Computed values

CoIr3 (Pm-3m) | r2SCAN | volume 13.4 Å³ per atom
SiC (P3m1), +0.75% shear strain between [11-20] and [0001] | r2SCAN | calculated band gap 2.08 eV [expt.: unstrained SiC (8-layer polytype, P63mc): band gap 2.8 eV (optical)]
tungsten molybdenum chromium carbide (W₂Mo₂CrC₅) (Amm2) | LDA | calculated band gap 0.00 eV
Ge₂H₈N₂ (P2₁/c) | MS-PBEl | average electron effective mass 0.68 m_e